Calculated properties

With GGA-PBE, we obtain for alpha-Si3N4 [P31c] (-0.8% (10-10) biaxial strain) a c-axis lattice parameter of 5.615 Å, a volumetric mass density of 3.151 g cm⁻³, an average nearest-neighbor distance ⟨d_NN⟩ of 1.733 Å, a smallest first-neighbour distance of silicon of 1.725 Å, a longest Si–neighbour distance in the first coordination sphere of 1.755 Å and an ε_⊥ (normal to the (10-10) plane) of 0.513 %. In experiments on unstrained Si3N4 (α, P31c), a = 7.748, c = 5.617 Å (polycrystal, X-ray diffraction) and the density is 3.19 g/cm³ (powder, X-ray density, X-ray diffraction). With GGA-PBE, we obtain for ilmenite-type ZnSiO3 [R-3] (uniaxially strained by -0.75% along [1-100]) a c-axis lattice parameter of 14.02 Å, a volumetric mass density of 5.054 g cm⁻³, an average nearest-neighbor distance ⟨d_NN⟩ of 1.828 Å, a smallest first-neighbour distance of zinc of 1.984 Å, a longest Zn–neighbour distance in the first coordination sphere of 1.997 Å and an average lateral strain of 0.232 %. When unstrained ZnSiO3 (ilmenite, R-3) is measured, a = 4.746, c = 13.757 Å and the density is 5.253 g/cm³ (X-ray density, powder X-ray diffraction). Calculations on YSc2N3 [P4/mmm] (+0.75% (100) biaxial strain) with GGA-PBEsol yield a c-axis lattice parameter of 13.89 Å, a volumetric mass density of 4.930 g cm⁻³, an average nearest-neighbor distance ⟨d_NN⟩ of 2.255 Å, a smallest first-neighbour distance of scandium of 2.191 Å, a longest Sc–neighbour distance in the first coordination sphere of 2.392 Å and an ε_⊥ (normal to the (100) plane) of -0.356 %. With GGA-PBEsol, we obtain for Pb3Si [P-4m2] (remark: doubtful) a c-axis lattice parameter of 6.748 Å. Calculations on SiGe [P-6m2] (-1.5% biaxial strain in the (10-10) plane) with r2SCAN meta-GGA yield a c-axis lattice parameter of 6.355 Å, a volumetric mass density of 4.019 g cm⁻³, an average nearest-neighbor distance ⟨d_NN⟩ of 2.357 Å, a smallest first-neighbour distance of silicon of 2.339 Å, a longest Si–neighbour distance in the first coordination sphere of 2.389 Å and an ε_⊥ (normal to the (10-10) plane) of 0.625 %. With PBE+D3(BJ), we obtain for α-V2O5 [Pmmn] (at 2 GPa) (remark: doubtful) a c-axis lattice parameter of 4.202 Å. In the lab, V2O5 (Pmmn) shows a = 3.545, b = 11.498, c = 4.345 Å (diffraction, on the paper's own axes). With PBE+D3(BJ), we obtain for MnCl2 [P4_2/nmc] (remark: not the ground state; doubtful) a c-axis lattice parameter of 10.19 Å. With GGA-PBEsol, we obtain for Ba2SnTiO6 [P4/mmm] (uniaxially strained by -0.5% along [100]) a c-axis lattice parameter of 8.108 Å, a volumetric mass density of 6.676 g cm⁻³, an average nearest-neighbor distance ⟨d_NN⟩ of 2.163 Å, a smallest first-neighbour distance of oxygen of 1.949 Å, a longest O–neighbour distance in the first coordination sphere of 2.105 Å and an average lateral strain of 0.125 %. With GGA-PBE, we obtain for AgCu2AuSn2 [I4mm] (+1% biaxial strain in the (100) plane) a c-axis lattice parameter of 12.95 Å, a volumetric mass density of 9.723 g cm⁻³, an average nearest-neighbor distance ⟨d_NN⟩ of 2.735 Å, a smallest first-neighbour distance of copper of 2.678 Å, a longest Cu–neighbour distance in the first coordination sphere of 2.972 Å and an ε_⊥ (normal to the (100) plane) of -1.145 %. Calculations on GaBAs2 [R3m] (-1% biaxial strain in the (10-10) plane) with GGA-PBEsol yield a c-axis lattice parameter of 18.29 Å, a volumetric mass density of 5.343 g cm⁻³, an average nearest-neighbor distance ⟨d_NN⟩ of 2.164 Å, a smallest first-neighbour distance of boron of 2.051 Å, a longest B–neighbour distance in the first coordination sphere of 2.230 Å and an ε_⊥ (normal to the (10-10) plane) of 0.557 %. With GGA-PBEsol, we obtain for WMoN2 [P3m1] (-1% (10-10) biaxial strain) a c-axis lattice parameter of 11.29 Å, a volumetric mass density of 13.03 g cm⁻³, an average nearest-neighbor distance ⟨d_NN⟩ of 2.135 Å, a smallest first-neighbour distance of tungsten of 2.113 Å, a longest W–neighbour distance in the first coordination sphere of 2.218 Å and an ε_⊥ (normal to the (10-10) plane) of 0.764 %. With GGA-PBEsol, we obtain for GaScO3 [R-3] (uniaxially strained by +1.5% along [11-20]) a c-axis lattice parameter of 13.78 Å, a volumetric mass density of 5.053 g cm⁻³, an average nearest-neighbor distance ⟨d_NN⟩ of 1.970 Å, a smallest first-neighbour distance of gallium of 1.946 Å, a longest Ga–neighbour distance in the first coordination sphere of 2.114 Å and an average lateral strain of -0.511 %. With rev-vdW-DF2, we obtain for AsF5 [I4/m] (+0.5% biaxial strain in the (001) plane) a c-axis lattice parameter of 3.874 Å, a volumetric mass density of 3.474 g cm⁻³, a longest F–neighbour distance in the first coordination sphere of 1.937 Å and an ε_⊥ (normal to the (001) plane) of -0.034 %. With GGA-PBEsol, we obtain for body-centered tetragonal ZnO (uniaxially strained by -2.25% along [100]) a c-axis lattice parameter of 3.268 Å, a volumetric mass density of 5.481 g cm⁻³, an average nearest-neighbor distance ⟨d_NN⟩ of 1.940 Å, a smallest first-neighbour distance of zinc of 1.940 Å, a longest Zn–neighbour distance in the first coordination sphere of 2.014 Å and an average lateral strain of 0.814 %. Experimentally, unstrained ZnO (zincite, P63mc) has a density of 5.68 g/cm³ (specific gravity). Calculations on Cd3SeTe2 [I-4m2] (uniaxially strained by -1.2% along [100]) with GGA-PBEsol yield a c-axis lattice parameter of 19.14 Å, a volumetric mass density of 5.803 g cm⁻³, an average nearest-neighbor distance ⟨d_NN⟩ of 2.729 Å, a smallest first-neighbour distance of cadmium of 2.664 Å, a longest Cd–neighbour distance in the first coordination sphere of 2.796 Å and an average lateral strain of 0.421 %. With GGA-PBE, we obtain for SnSi6C7 [R3m] (uniaxially strained by -1.5% along [11-20]) a c-axis lattice parameter of 54.69 Å, a volumetric mass density of 3.945 g cm⁻³, an average nearest-neighbor distance ⟨d_NN⟩ of 1.903 Å, a smallest first-neighbour distance of carbon of 1.848 Å, a longest C–neighbour distance in the first coordination sphere of 2.052 Å and an average lateral strain of 0.220 %.